Computed values

| formula | symmetry | case | theory | remark | result | lab value |
|---|---|---|---|---|---|---|
| wurtzite gallium arsenide | P6$_3$mc, no. 186 | - | GFN1-xTB (tight binding) | - | C$_{44}$ 20.32 GPa; ν (Hill average) 0.279; Vickers hardness (empirical model) 4.146 GPa; v$_L$ (polycrystal) 4.240 km/s; isotropic aggregate V$_S$ 2.346 km/s; θ$_D$ from elastic constants 269.5 K | GaAs (F-43m): Poisson's ratio 0.24, Knoop hardness 731 kgf/mm² (298 K), transverse speed of sound 3.35 km/s (single crystal, 300 K, piezoelectrically active shear mode), Debye temperature 344 K (0 K); GaAs (cubic, F-43m): longitudinal speed of sound 5.2 km/s |
| Y$_3$NbO$_7$ | Cmmm, no. 65 | - | DFT (r2SCAN) | - | a-axis lattice constant 7.360 Å; b-axis lattice constant 10.54 Å; c-axis lattice parameter 3.810 Å; density 5.301 g/cc; mean nearest-neighbor separation 2.091 Å | - |
| FeO | P42/mmc | - | DFT (PBEsol) | not the ground state; doubtful: it includes the strain energy of another functional's geometry | E$_f$ -0.91 eV/atom | FeO (Fm-3m): formation enthalpy -272 kJ/mol (powder, tabulated thermochemical value) |
| K$_3$FeF$_6$ | Fm$\bar{3}$m, no. 225 | - | DFT (r2SCAN) | - | maximum atom-resolved spin moment 4.268 μ_B | - |
| HfZrCl$_8$ | P2, no. 3 | +3% biaxial strain in the (001) plane | HSE06@PBE | - | theoretical band gap 5.26 eV | - |
| ZrCo3B2 | P6/mmm | +1% uniaxial strain along [11-20] | DFT (r2SCAN) | - | N(E) within ~0.2 eV of E$_F$ 0.501 states/eV per atom; strain energy 0.959 meV atom⁻¹; stress along the uniaxial loading direction (positive for tension) 3.056 GPa | - |
| Zr$_2$VSe$_6$ | - | 2D form | DFT (PBE) | - | magnetic moment per atom 0.13 Bohr magnetons per atom | - |
| cubic lead titanate | Pm$\bar{3}$m, no. 221 | - | DFT (PBEsol) | - | frequency of the lowest Γ-point optical mode (negative values denote imaginary frequencies) -149.6 cm-1 | - |
| silica | P6$_2$22, no. 180 | - | DFT (PBE) | - | frequency of the lowest Γ-point optical mode (negative values denote imaginary frequencies) -56.74 cm-1; mean clamped-ion dielectric constant 2.354; directionally averaged long-wavelength refractive index 1.534; birefringence Δn (n$_e$ − n$_o$) 0.006 | refractive index 1.54 (high (β) quartz, at 589 nm, average over directions, high-temperature form), size of the birefringence 0.0066 (β-quartz, at 589 nm); SiO2 (phase not stated): electronic permittivity 2.37 |
| Pb$_3$ZrTi$_2$O$_9$ | Pmm2, no. 25 | +1.5% uniaxial strain along [100], other dimensions held | DFT (PBEsol) | - | m$_h$* (harmonic average over directions) 0.513 m_0; strain energy 1.737 meV atom⁻¹; stress along the uniaxial loading direction (positive for tension) 3.193 GPa | - |
| W$_2$SeTe$_3$ | P3m1, no. 156 | -2.4% uniaxial strain along [11-20] | AM05 | - | theoretical band gap 0.74 eV | - |
| Ge$_2$CO$_2$ | I$\bar{4}$m2, no. 119 | - | SevenNet-l3i5+D3(BJ) (machine-learned potential) | doubtful: it relaxed to a cell whose proportions differ from the given one's by over 8% | bulk modulus 38 GPa | - |
| WMoTe$_4$ | - | 2D form | HSE06@PBE | - | ionization energy 4.86 eV | - |
| Ca$_2$SiCO$_6$ | R32, no. 155 | - | DFT (PBE) | - | theoretical lowest direct band-gap energy E$_{dir}$ 3.983 eV | - |
| GaBAsSb | R3m, no. 160 | - | revPBE+D3(BJ) | doubtful | average electron effective mass 0.33 m_0 | - |
| PbNbAsO$_6$ | P312, no. 149 | - | MACE-MPA-0 (machine-learned potential) | - | bulk modulus 94 GPa | - |
| Ba$_2$MnNiO$_6$ | P4/mmm, no. 123 | - | DFT (PBE) | - | N(E) within ~0.2 eV of E$_F$ 0.978 states/eV per atom; spin polarization around the Fermi energy -0.22 %; maximum atom-resolved spin moment 2.378 μ_B | - |
| In3AlO6 | R3 | +1.6% biaxial strain in the (0001) plane | DFT (LDA) | - | average electron effective mass 0.17 m_0 | - |
| zinc oxide | - | +1.8% shear strain between [0001] and [11-20] | DFT (PBE) | without LO-TO splitting | highest-frequency Γ mode without LO–TO splitting 511 cm-1 | unstrained ZnO (P63mc): highest zone-centre phonon 551.7 cm⁻¹ (single crystal, 10 K, inelastic neutron scattering) |
| GaAl$_3$N$_4$ | P$\bar{4}$3m, no. 215 | - | GW (G0W0@PBE) | - | theoretical band gap 4.72 eV | Al0.75Ga0.25N (alloy, wurtzite, P63mc): band gap 5.25 eV (film, 300 K, deep-UV photoluminescence) |
| 2H-WSSe | P63mc | +1.5% shear strain between [1-100] and [11-20] | r2SCAN+rVV10 | - | strain energy 1.209 meV atom⁻¹; τ$_{shear}$ 1.332 GPa | - |
| MgSnO2 | Imma | - | HSE06@PBE | - | theoretical lowest direct band-gap energy E$_{dir}$ 2.433 eV | - |
| Ti$_3$NbN$_4$ | Pm$\bar{3}$m, no. 221 | - | SevenNet-l3i5 (machine-learned potential) | - | average volume per atom 10.0 Å³ per atom | - |
| In$_2$GaN$_2$As | Imm2, no. 44 | - | PBE+D3(BJ) | doubtful | θ$_D$ from elastic constants 346.9 K | - |